Calculated properties

Q: What does DFT-r2SCAN give for Al4 As1 N3 (Pmm2)?
A: The electronic density of states near the Fermi level (within about 0.2 eV) is 0.097 states/eV per atom.

Task: estimate the DFT (LDA) result for intermetallic Hf5Pt3 (P-4m2).
Answer: electronic density of states near the Fermi level (within about 0.2 eV) 0.689 states/eV per atom

Task: estimate the LDA+SOC result for intermetallic Co4Ni (Immm).
Answer: electronic density of states near the Fermi level (within about 0.2 eV) 1.195 states/eV per atom, maximum spin magnetic moment on a single atom 1.597 μ_B and magnitude of the largest atomic orbital magnetic moment 0.070 μ_B

Task: estimate the DFT-r2SCAN result for Ta5Fe (P4/mmm) (+1.2% biaxial strain in the (100) plane).
Answer: electronic density of states near the Fermi level (within about 0.2 eV) 0.862 states/eV per atom, spin polarization around the Fermi energy 5.83 %, maximum spin magnetic moment on a single atom 1.739 μ_B, E_strain 4.110 meV atom⁻¹ and avg. in-plane stress (+ = tension) 3.118 GPa

Task: estimate the DFT-r2SCAN result for zirconium vanadium nitride (Zr2VN3) (Amm2) (keeping the Nb2VN3 lattice).
Answer: electronic density of states near the Fermi level (within about 0.2 eV) 0.431 states/eV per atom, direction-averaged Drude plasma frequency 3.377 eV and orientation-averaged ρλ product 16.14 10⁻¹⁶ Ω m²

Q: What does DFT-r2SCAN give for HfMoS3Te (P3m1) (at 2 GPa)?
A: The electronic density of states near the Fermi level (within about 0.2 eV) is 0.561 states/eV per atom.

Task: estimate the optB86b-vdW result for Ti3Rh5 (P4/mmm).
Answer: electronic density of states near the Fermi level (within about 0.2 eV) 0.869 states/eV per atom

Task: estimate the DFT-r2SCAN result for intermetallic ZrRuAuZn (Pmmm) (keeping the ZrRuRhZn lattice).
Answer: electronic density of states near the Fermi level (within about 0.2 eV) 0.716 states/eV per atom, Fermi-surface average of vF 3.450 10⁵ m/s, direction-averaged Drude plasma frequency 4.812 eV and orientation-averaged ρλ product 9.986 10⁻¹⁶ Ω m²

Q: What does DFT-r2SCAN give for EuAgBi (P63mc)?
A: The electronic density of states near the Fermi level (within about 0.2 eV) is 0.228 states/eV per atom, the spin polarization around the Fermi energy is 98.51 % and the maximum spin magnetic moment on a single atom is 6.951 μ_B.

Q: What does TM give for intermetallic NbMo2 (Cmcm) (at 2 GPa)?
A: The electronic density of states near the Fermi level (within about 0.2 eV) is 0.506 states/eV per atom.

Task: estimate the DFT-PBEsol result for intermetallic PtRh3 (Pm-3m).
Answer: electronic density of states near the Fermi level (within about 0.2 eV) 1.530 states/eV per atom, Fermi-surface average of vF 4.205 10⁵ m/s, direction-averaged Drude plasma frequency 9.399 eV and orientation-averaged ρλ product 3.302 10⁻¹⁶ Ω m²

Task: estimate the SG4 result for As1 Bi2 In4 P1 (P-42m) (keeping the In4PAsSb2 lattice).
Answer: electronic density of states near the Fermi level (within about 0.2 eV) 0.039 states/eV per atom

Q: What does DFT-PBEsol give for Fe2 Ir1 Ru1 Sn4 Sr2 (C222)?
A: The electronic density of states near the Fermi level (within about 0.2 eV) is 1.004 states/eV per atom, the spin polarization around the Fermi energy is -48.84 % and the maximum spin magnetic moment on a single atom is 2.135 μ_B.

Task: estimate the rVV10 result for NiWTe (P3m1).
Answer: electronic density of states near the Fermi level (within about 0.2 eV) 0.922 states/eV per atom, Fermi-surface average of vF 2.579 10⁵ m/s, isotropic shear modulus μ (Hill approximation) 23.59 GPa, E_VRH 64.86 GPa, elastic stiffness c11 128.1 GPa and elastic stiffness c12 49.64 GPa

Q: What does DFT-PBEsol give for B1 C3 Hf3 (P4/mmm)?
A: The electronic density of states near the Fermi level (within about 0.2 eV) is 0.186 states/eV per atom.

Task: estimate the HISS result for intermetallic Mg6LaSc (P4/mmm).
Answer: electronic density of states near the Fermi level (within about 0.2 eV) 0.409 states/eV per atom

Q: What does DFT (LDA) give for As1 Ge1 P1 Zn1 (R3m) (at 4 GPa)?
A: The electronic density of states near the Fermi level (within about 0.2 eV) is 0.072 states/eV per atom.

Q: What does DFT-HSE06 give for intermetallic Mn2Fe3 (Fmmm) (at 6 GPa) (remark: doubtful: it relaxed to a cell whose proportions differ from the given one's by over 8%)?
A: The electronic density of states near the Fermi level (within about 0.2 eV) is 0.467 states/eV per atom, the spin polarization around the Fermi energy is -46.30 % and the maximum spin magnetic moment on a single atom is 4.019 μ_B.

Task: estimate the PBEsol+SOC result for 1T-vanadium disulfide (shear strain of +1.12% between the [11-20] and [0001] directions).
Answer: electronic density of states near the Fermi level (within about 0.2 eV) 0.620 states/eV per atom, maximum spin magnetic moment on a single atom 0.539 μ_B and magnitude of the largest atomic orbital magnetic moment 0.006 μ_B

Task: estimate the AM05+SOC result for intermetallic TaW3 (Immm).
Answer: electronic density of states near the Fermi level (within about 0.2 eV) 0.350 states/eV per atom and Fermi-surface average of vF 7.532 10⁵ m/s

Q: What does DFT (LDA) give for yttrium gold silicide (YAu2Si2) (I4/mmm)?
A: The electronic density of states near the Fermi level (within about 0.2 eV) is 0.238 states/eV per atom.

Q: What does DFT (LDA) give for Sc2 Se1 Si1 (P4/mmm)?
A: The electronic density of states near the Fermi level (within about 0.2 eV) is 0.253 states/eV per atom and the Fermi-surface average of vF is 4.927 10⁵ m/s.

Q: What does DFT (LDA) give for CsCl-type ruthenium aluminide (-3.6% strain along [001], no Poisson relaxation)?
A: The electronic density of states near the Fermi level (within about 0.2 eV) is 0.727 states/eV per atom and the Fermi-surface average of vF is 5.985 10⁵ m/s.

Q: What does r2SCAN+SOC give for intermetallic Zr2PdBi3 (P-4m2)?
A: The electronic density of states near the Fermi level (within about 0.2 eV) is 0.524 states/eV per atom.

Task: estimate the DFT-PBEsol result for intermetallic RhAl3 (Pmmn).
Answer: electronic density of states near the Fermi level (within about 0.2 eV) 0.117 states/eV per atom, isotropic shear modulus μ (Hill approximation) 68.84 GPa, E_VRH 178.4 GPa, relative energy vs. the P63/mmc polymorph 65.04 meV atom⁻¹, Poisson's ratio νH in the Hill approximation 0.295 and aggregate compressional wave velocity VP 6.659 km/s

Q: What does MGGAC give for MoGeO2 (C2/m) (-3% biaxial strain in the (010) plane)?
A: The electronic density of states near the Fermi level (within about 0.2 eV) is 0.334 states/eV per atom and the Fermi-surface average of vF is 6.464 10⁵ m/s.

Q: What does DFT-PBEsol give for fluorite-type lanthanum dihydride (+2% equibiaxial strain in (110))?
A: The electronic density of states near the Fermi level (within about 0.2 eV) is 0.328 states/eV per atom, the Fermi-surface average of vF is 4.954 10⁵ m/s, the direction-averaged Drude plasma frequency is 3.855 eV, the orientation-averaged ρλ product is 17.13 10⁻¹⁶ Ω m², the E_strain is 4.879 meV atom⁻¹ and the avg. in-plane stress (+ = tension) is 2.599 GPa.
When LaH2 (Fm-3m) is measured, the plasma energy is 3.88 eV (film, ellipsometry).

Q: What does DFT (LDA) give for titanium vanadium silicide (Ti2VSi3) (Amm2)?
A: The electronic density of states near the Fermi level (within about 0.2 eV) is 0.664 states/eV per atom.

Q: What does PBEsol+SOC give for lanthanum manganese zinc nitride (La6MnZnN2) (I4/mmm) (+2.4% equibiaxial strain in (110))?
A: The electronic density of states near the Fermi level (within about 0.2 eV) is 0.996 states/eV per atom, the maximum spin magnetic moment on a single atom is 3.638 μ_B and the magnitude of the largest atomic orbital magnetic moment is 0.009 μ_B.

Q: What does HSEsol give for Ti (P6/mmm) (-1.5% uniaxial strain along [0001])?
A: The electronic density of states near the Fermi level (within about 0.2 eV) is 0.412 states/eV per atom, the Fermi-surface average of vF is 2.120 10⁵ m/s, the E_strain is 3.234 meV atom⁻¹ and the uniaxial tensile stress (negative in compression) is -4.742 GPa.

Q: What does PBEsol+SOC give for As1 Mn1 O1 Sc1 (P4/nmm) (+0.5% equibiaxial strain in (001))?
A: The electronic density of states near the Fermi level (within about 0.2 eV) is 0.507 states/eV per atom, the maximum spin magnetic moment on a single atom is 1.974 μ_B and the magnitude of the largest atomic orbital magnetic moment is 0.032 μ_B.

Q: What does DFT (LDA) give for Sr2Zn3Al (Cm)?
A: The electronic density of states near the Fermi level (within about 0.2 eV) is 0.586 states/eV per atom, the direction-averaged Drude plasma frequency is 3.581 eV and the orientation-averaged ρλ product is 20.67 10⁻¹⁶ Ω m².